Calculated properties

ReMoO6 (P4mm) by GGA-PBEsol (remark: without LO-TO splitting) → maximum zone-center phonon frequency (no LO-TO splitting) 947 cm^-1
LiAlH4 (P-43m), -0.75% biaxial strain in the (110) plane by GGA-PBEsol (remark: without LO-TO splitting) → maximum zone-center phonon frequency (no LO-TO splitting) 1897 cm^-1; vs experimental value: unstrained LiAlH4 (alpha, monoclinic, P21/c): highest zone-centre phonon 1829 cm⁻¹ (powder, 300 K, Raman spectroscopy)